Calculated properties

WTe2, I at the Te position in a sheet, 1 in 24 by DFT (PBEsol) (remark: doubtful) -> E_vac − E_F 3.57 eV
TaTe2 [R-3m], nanosheet, 1 layer by DFT (LDA) -> E_vac − E_F 4.67 eV
(10-10)-oriented TiCrP surface [P-62m], 5.5 Å film by DFT (LDA) (remark: doubtful) -> E_vac − E_F 3.91 eV
2H-TaS2, nanosheet, 1 layer by PBE+D3(BJ) -> E_vac − E_F 5.88 eV; vs expt.: TaS2 (P63/mmc): work function 5.6 eV